Simulation summary

PBE+D3 run on SrGa2S4 in Fddd (remark: of the electrons alone, at long wavelengths) finished: refractive index = 2.33, birefringence = 0.253
r²SCAN run on scheelite-type SrMoO4 in I41/a, on the r2SCAN+D4 structure (remark: of the electrons alone, at long wavelengths) finished: refractive index = 1.87, birefringence = 0.00236; vs measured: refractive index = 1.94 (scheelite, single crystal)
RPBE run on Al₂O₄Zn spinel in Fd3̄m (remark: of the electrons alone, at long wavelengths) finished: refractive index = 1.87, birefringence = 0.000; vs measured: refractive index = 1.805 (gahnite (spinel), at 589 nm, natural mineral)
LDA run on tetragonal BaO2 in I4/mmm (remark: of the electrons alone, at long wavelengths) finished: refractive index = 1.93, birefringence = 0.0829; vs measured: refractive index = 1.775 (at 589 nm, middle principal value)
r²SCAN run on NaI in Fm-3m, on the r2SCAN+D4 structure (remark: of the electrons alone, at long wavelengths) finished: refractive index = 1.78, birefringence = 0.000; vs measured: refractive index = 1.774 (powder, at 589 nm, grain immersion in white light)
r²SCAN run on rock-salt AgBr in Fm-3m (remark: of the electrons alone, at long wavelengths) finished: refractive index = 2.29, birefringence = 0.000; vs measured: refractive index = 2.23 (at 670 nm)
PBEsol run on rock-salt ClLi, single point on the r2SCAN geometry (remark: on the structure from r²SCAN, of the electrons alone, at long wavelengths) finished: refractive index = 1.74, birefringence = 0.000; vs measured: refractive index = 1.662 (at 589 nm, 298 K)
PBEsol run on SmAlO3 in Pnma (remark: of the electrons alone, at long wavelengths) finished: refractive index = 2.10, birefringence = 0.0442
BLYP run on zinc-blende CuCl in F-43m (remark: of the electrons alone, at long wavelengths) finished: refractive index = 2.25, birefringence = 0.000; vs measured: refractive index = 1.93 (visible light)
PBE0 run on rutile TiO2 in P42/mnm (remark: of the electrons alone, at long wavelengths) finished: refractive index = 2.44, birefringence = 0.214; vs measured: refractive index = 2.616 (rutile, at 589 nm, lower of two principal indices), size of the birefringence = 0.279 (rutile, single crystal, at 650 nm)
PBE run on SmScO3 in Pnma (remark: of the electrons alone, at long wavelengths) finished: refractive index = 2.20, birefringence = 0.0631; vs measured: SmScO3 (Pnma): refractive index = 2.07 (film, ellipsometry at 400 nm)
BLYP run on ILi in Fm3̄m (remark: of the electrons alone, at long wavelengths) finished: refractive index = 1.95, birefringence = 0.000; vs measured: refractive index = 1.955 (at 589 nm, 298 K)
PBEsol run on BiSbTeSe2 in R3m (remark: of the electrons alone, at long wavelengths) finished: refractive index = 5.59, birefringence = 0.984
r2SCAN0 run on NaCl-type IK (remark: of the electrons alone, at long wavelengths) finished: refractive index = 1.63, birefringence = 0.000; vs measured: refractive index = 1.667 (cubic, at 589 nm)
r2SCAN+rVV10 with independent particles and HSE06's gap, at 589 nm run on β-GaS, structure relaxed with r2SCAN+rVV10 finished: refractive index = 2.62, birefringence = 0.0238; vs measured: refractive index = 2.715 (at 633 nm)
r2SCANh run on orthorhombic Bi₂S₃ (remark: of the electrons alone, at long wavelengths) finished: refractive index = 3.19, birefringence = 0.639
revPBE run on orthorhombic GeS in Pnma (remark: it relaxed far from the starting structure; of the electrons alone, at long wavelengths) finished: refractive index = 2.18, birefringence = 0.921; vs measured: refractive index = 3.48 (at 589 nm)
PBEsol run on LiGdF4 in I41/a, on the r2SCAN structure (remark: on the structure from r²SCAN, of the electrons alone, at long wavelengths) finished: refractive index = 1.57, birefringence = 0.0488
BLYP run on spinel CdCr₂S₄ in Fd3̄m (remark: of the electrons alone, at long wavelengths) finished: refractive index = 3.16, birefringence = 0.000; vs measured: refractive index = 2.97 (spinel, at 1500 nm, 298 K, ellipsometry)
LDA run on InI in Cmcm (remark: of the electrons alone, at long wavelengths) finished: refractive index = 3.50, birefringence = 0.421
PBEsol run on fluorite CdF₂, single point on the r2SCAN geometry (remark: on the structure from r²SCAN, of the electrons alone, at long wavelengths) finished: refractive index = 1.71, birefringence = 0.000; vs measured: refractive index = 1.5726 (at 632.8 nm)
BLYP run on BaF₄Mg in Cmc2₁ (remark: of the electrons alone, at long wavelengths) finished: refractive index = 1.49, birefringence = 0.0322; vs measured: refractive index = 1.4604 (single crystal, at 1064.2 nm, middle principal value, 298 K)
revPBE+D3 run on B₄C in Cm (remark: of the electrons alone, at long wavelengths) finished: refractive index = 2.66, birefringence = 0.0373; vs measured: B4C (trigonal, R-3m): refractive index = 3.231 (at 589 nm)
HSE06+D3 run on BaLa₂O₅Zn in I4/mcm (remark: of the electrons alone, at long wavelengths) finished: refractive index = 2.05, birefringence = 0.0239
HSE06 run on orthoferrite FeO₃Y, geometry from r2SCAN with Grimme's D3 correction (remark: on the structure from r²SCAN+D3, of the electrons alone, at long wavelengths) finished: refractive index = 2.23, birefringence = 0.0497; vs measured: size of the birefringence = 0.034 (single crystal, n_a - n_b, light along c, wavelengths 1100-1800 nm; later compensator data somewhat smaller, polarization rotation spectrum)
PBE0 run on alpha-O₂Te (remark: of the electrons alone, at long wavelengths) finished: refractive index = 2.13, birefringence = 0.119; vs measured: refractive index = 2.26 (at 633 nm), size of the birefringence = 0.16 (paratellurite, single crystal, at 589 nm)
PBEsol run on LiH in Fm-3m (remark: of the electrons alone, at long wavelengths) finished: refractive index = 2.17, birefringence = 0.000; vs measured: refractive index = 1.9 (prism indices at 436-589 nm extrapolated to infinite wavelength)
LDA run on LiF in Fm-3m (remark: of the electrons alone, at long wavelengths) finished: refractive index = 1.46, birefringence = 0.000; vs measured: refractive index = 1.38 (at 2000 nm, 298 K)
PBE0 run on monoclinic GaTe in C2/m (remark: of the electrons alone, at long wavelengths) finished: refractive index = 2.64, birefringence = 0.620
revPBE run on InBr in Cmcm (remark: it relaxed far from the starting structure; of the electrons alone, at long wavelengths) finished: refractive index = 1.83, birefringence = 0.451
HSE06 run on BaNd₂O₁₀Ti₃ in P2₁/m (remark: it relaxed far from the starting structure; of the electrons alone, at long wavelengths) finished: refractive index = 2.12, birefringence = 0.0586
revPBE run on cubic perovskite BaO₃Zr (remark: of the electrons alone, at long wavelengths) finished: refractive index = 2.20, birefringence = 0.000